We ran r2SCAN+D3(BJ) on HfSe3 [P21/m] (uniaxial [010] strain of -0.75%) and found that its strain-induced change in total energy is 0.588 meV per atom and its tension-positive uniaxial stress is -1.037 GPa.

When β-Y2NCl3 is calculated with DFT (PBEsol), the directionally averaged hole effective mass (harmonic mean) is 2.401 m_e.

We ran SevenNet-0 (machine-learned potential) on CoCu7 [P-6m2] and found that its atomic volume is 12.8 A^3/atom.

When CuMg3O4 [R-3m] is calculated with DFT (r2SCAN), the density of states within about 0.2 eV of the Fermi energy is 0.518 states/eV per atom, the spin polarisation of the electronic states near the Fermi level is -100 % and the maximum local spin moment is 0.645 μB.

We ran MACE-MPA-0 (machine-learned potential) on Hf4CN2 [P1] (P1-ordered, unlike-pair fraction 25%) and found that its atomic volume is 13.6 A^3/atom.

When ordered Cd0.25Hg0.5Zn0.25Te [I-4] is calculated with DFT (r2SCAN), the formation energy per atom is -0.39 eV per atom.

When MgHfTiO5 [Cmc21] (+1.6% (001) biaxial strain) is calculated with HSE06+BSE, the exciton binding energy (lowest direct state) is 1.107 eV, the photon energy of the first optically allowed exciton resonance is 3.812 eV and the n_BSE(589 nm) is 2.125.

When Cr2Ir [Fd-3m] is calculated with r2SCAN+rVV10, the atomic volume is 12.1 A^3/atom.

We ran SevenNet-l3i5 (machine-learned potential) on TiGaBr6 [R-3] and found that its shear modulus (VRH average) is 13.11 GPa, its Hill-averaged Young's modulus is 32.25 GPa, its elastic tensor component C11 is 32.98 GPa, its elastic tensor component C12 is 7.23 GPa, its elastic tensor component C13 is 14.43 GPa and its elastic tensor component C33 is 46.48 GPa.

In experiments on unstrained ZrCo2 (Fd-3m), the volume is 13.89 Å³/atom (diffraction). When C15 ZrCo2 (+1.5% (001) biaxial strain) is calculated with DFT (LDA), the atomic volume is 12.9 A^3/atom.

We ran r2SCAN+rVV10 on TiRu2Al5 [Pmmm] and found that its atomic volume is 14.2 A^3/atom.

When ZrMo2S8 [P-3m1] is calculated with DFT (r2SCAN), the directionally averaged hole effective mass (harmonic mean) is 0.713 m_e.